Simulation summary

TiMoS2Se2 (P3m1) (+1.5% uniaxial strain along [11-20]) was studied in GFN1-xTB (tight binding) (remark: doubtful: it relaxed to a cell whose proportions differ from the given one's by over 8%), where its volume equals 19 Å³ per atom.
A sheet of AlPN$_{2}$ (biaxial strain ε$_{∥}$ = -0.8%) was studied in DFT-r2SCAN, where its ionization potential equals 6.3 eV.
Within DFT (LDA), Ni$_{2}$PtCo$_{9}$ (P4/mmm, #123) is found to have a density of states within about 0.4 eV of the Fermi level of 1.166 states/eV per atom, a spin polarisation near the Fermi level of -56.03 % and a largest spin moment on one atom of 1.662 μB.
TaS4 (P4/mcc) was studied in DFT-PBEsol, where its volume equals 18 Å³ per atom.
Within DFT-PBEsol, Ni$_{3}$Co$_{3}$Sb$_{2}$ (P4mm, #99) (uniaxial strain ε = -0.5% along [100]) is found to have a density of states within about 0.2 eV of the Fermi level of 0.744 states/eV per atom, a spin polarisation near the Fermi level of -24.34 %, a largest spin moment on one atom of 0.542 μB, an energy relative to the unstrained cell of 0.214 meV/atom and a uniaxial stress, positive in tension of -1.115 GPa.
A sheet of Mo2SeS3 (-2.4% uniaxial strain along a shortest lattice vector) was studied in DFT-PBE, where its calculated band gap equals 1.7 eV.
GeSb2Se2Te2 (Imm2) was studied in DFT-PBEsol, where its volume equals 30 Å³ per atom.
Within PET-OMAD-S (machine-learned potential), Pt$_{2}$RhTe$_{6}$ (C2/m, #12) is found to have a bulk modulus of 63 GPa.
Mg$_{3}$FeS$_{8}$ (R$\bar{3}$, #148) was studied in DFT-PBEsol (remark: doubtful: the gap is so narrow that the bands may be inverted), where its mean electron effective mass equals 1.40 electron masses.
GaCu$_{2}$ScO$_{4}$ (P312, #149) (+3% isotropic strain within the (0001) plane) was studied in DFT (LDA), where its mean electron effective mass equals 0.60 electron masses.
CdCaCl$_{4}$ (C2/m, #12) was studied in DFT-r2SCAN (remark: doubtful), where its hole mass (harmonic mean over directions) equals 1.528 m_e.
AlB2-type HfB$_{2}$ (P6/mmm, #191) was studied in DFT-PBEsol, where its lowest optical phonon at the zone centre (negative if imaginary) equals 452.0 cm⁻¹.
Within PBE+U, K2Y2V3O10 (I4/mmm) is found to have a lattice constant a of 3.903 Å and a lattice constant c of 28.63 Å.
In$_{4}$BP$_{3}$Sb$_{2}$ (Cm, #8) was studied in PBEsol+D3(BJ), where its volume equals 25 Å³ per atom.
half-Heusler CoTiSb (4 GPa) was studied in DFT-PBEsol (remark: without LO-TO splitting), where its highest zone-center phonon frequency equals 277 cm⁻¹. In experiments on CoTiSb (half-Heusler, F-43m) at ambient pressure, the highest zone-centre phonon is 264 cm⁻¹ (300 K, Raman spectroscopy).
Within spline MEAM (force field), R8 Si (remark: doubtful) is found to have a bulk modulus of 165 GPa. Measurements on Si (R-3) find a bulk modulus of 108 GPa (Si-XII (r8), pressure derivative fixed at 5, compression).
SiC (R$\bar{3}$m, #166) was studied in WC, where its calculated smallest direct gap equals 1.752 eV. Measurements on SiC (cubic, F-43m) find a smallest direct gap of 6.0 eV (300 K).
Within DFT-PBE, SnMgH$_{3}$ (Cmcm, #63) is found to have a density of states within about 0.2 eV of the Fermi level of 0.160 states/eV per atom.
LiV2ZnO6 (R3) was studied in PBE+U, where its largest spin moment on one atom equals 0.970 μB.
FeBaO$_{3}$ (Pm$\bar{3}$m, #221) (strained +1.5% in shear between [001] and [110]) was studied in DFT (LDA), where its calculated band gap equals 0.0 eV.
SnPb$_{4}$S$_{3}$Te$_{2}$ (I4mm, #107) was studied in PET-MAD-S 1.6 (machine-learned potential), where its volume equals 30 Å³ per atom.
Within MACE-MPA-0 (machine-learned potential), Au2PdSn2Sb (P-4m2) is found to have a formation energy of -0.1 eV per atom.
Within DFT-PBEsol, In$_{2}$ZnSe$_{4}$ (Aem2, #39) (-1.2% isotropic strain within the (001) plane) is found to have a lattice constant a of 7.938 Å, a lattice constant b of 7.946 Å, a lattice constant c of 11.62 Å, a density of 5.537 g/cm³, a mean distance to the nearest neighbour of 2.513 Å and a shortest distance from Se to its first shell of neighbours of 2.438 Å. When unstrained In2ZnSe4 (defect chalcopyrite, I-4) is measured, the density is 5.44 g/cm³.
Within DFT (LDA), Ir (Im-3m) is found to have a volume of 14 Å³ per atom. Measurements on Ir (Fm-3m) find a volume of 14.15 Å³/atom (diffraction).